PbSbO2Br (I4mm), (100) surface, 7.9 Å film by HSE06 -> theoretical smallest direct gap 2.783 eV; vs experiment: bulk PbSbO2Br (alloy, I4/mmm): band gap 2.67 eV (UV/Vis diffuse reflectance)
tetragonal ZrTi$_2$Ga$_4$ (I4/mmm), Nb on the Zr site (Nb$_{\mathrm{Zr}}$), 1 out of 4 by GGA-PBEsol -> density of states within about 0.4 eV of the Fermi level 0.637 states/eV per atom
monoclinic ordered GeS$_{0.5}$Se$_{0.5}$ (P2$_1$/m), isolated sheet, number of layers: 3 by PBE0@PBE -> theoretical smallest direct gap 2.167 eV; vs experiment: bulk GeS0.5Se0.5 (alloy, Pnma): smallest direct gap 1.38 eV (polarised absorption and photoreflectance)
anti-Ruddlesden-Popper Ca$_4$Sb$_2$O by rSCAN -> theoretical band gap 1.23 eV
rutile GeO2 (P42/mnm), (100) surface, 6.7 Å film by PBE+D3(BJ) -> electron affinity 6.17 eV
monoclinic Au$_2$P$_3$ (C2/m), Te on the P site (Te$_{\mathrm{P}}$) (4-fold site), dopant: Te, 5.56% by GGA-PBEsol -> lattice constant a 5.851 Å, lattice constant b 14.63 Å, lattice constant c 4.731 Å, mean distance from the doped site to its 4 nearest neighbours 2.600 Å, change in volume per atom 3.178 %
IrCuAl4 (I422), (100) surface, 12.2 Å film by PET-OMat-S (machine-learned potential) -> surface energy 1.42 J/m²
tetragonal K$_2$Na$_2$OICl (I4mm) by GGA-PBEsol (remark: doubtful: it relaxed to a cell whose proportions differ from the given one's by over 8%) -> volume 28.2 Å³ per atom
triclinic Sn$_2$Si$_2$SSe$_7$ (P1) by GGA-PBEsol (remark: doubtful: it includes the strain energy of another functional's geometry) -> formation energy -0.36 eV per atom
tetragonal ordered W$_{0.5}$Mo$_{0.5}$Si$_2$ (P4/mmm) by GGA-PBE -> density of states within about 0.2 eV of the Fermi level 0.081 states/eV per atom
tetragonal NiRu (110) surface (P4/mmm), 9.0 Å slab by r²SCAN -> work function 4.85 eV
orthorhombic RuC$_2$ (100) surface (Pmmn), 3.8 Å slab by r²SCAN+rVV10 -> density of states within about 0.2 eV of the Fermi level 0.794 states/eV per atom
trigonal HfSTe (P3m1), isolated sheet, number of layers: 2 by rev-vdW-DF2 -> density of states within about 0.2 eV of the Fermi level 0.163 states/eV per atom
low quartz (SiO$_2$), (0001) face, 12.9 Å slab by SCAN -> electron affinity 4.48 eV; vs experiment: SiO2 (phase not stated): electron affinity 0.9 eV
tetragonal ordered RbCl$_{0.5}$Br$_{0.5}$ (110) surface (P4/mmm), 8.7 Å slab by GGA-PBE -> mean distance to the nearest neighbour 3.461 Å, distance between the film's outermost nuclei 6.011 Å, shortest distance between two atoms 3.393 Å
trigonal Pb$_2$SnSe$_3$ (11$\bar{2}$0) surface (P$\bar{3}$m1), 4.3 Å slab by HSE06 -> ionization energy 4.99 eV
rhombohedral Ba$_2$SrPt$_3$Sb$_3$ (10$\bar{1}$0) surface (R32), 9.1 Å slab by r²SCAN -> density of states within about 0.2 eV of the Fermi level 0.502 states/eV per atom
orthorhombic ordered Si$_{0.5}$Ge$_{0.5}$O$_2$ (100) surface (Cmmm), 12.3 Å slab by PW91 -> ionization energy 8.10 eV
orthorhombic MoVTe$_4$ (Pmma), isolated sheet, 1-layer-thick film by rev-vdW-DF2 -> work function 5.12 eV
Mg10Al3In (Cm) by GGA-PBE -> volume 22.0 Å³ per atom
Cu3Se2 (P-421m), (100) surface, 12.8 Å film by GGA-PBE -> work function 5.44 eV
VCoSi (Pnma), (100) surface, 11.8 Å film by BLYP -> work function 4.50 eV
wurtzite InN (P63mc), (11-20) surface, 9.0 Å film by HSE06 -> theoretical band gap 1.13 eV; vs experiment: bulk InN (P63mc): band gap 0.7 eV (photoluminescence)
tetragonal rutile VO$_2$ (001) surface, 7.0 Å slab by SevenNet-0 (machine-learned potential) -> surface energy 1.22 J/m²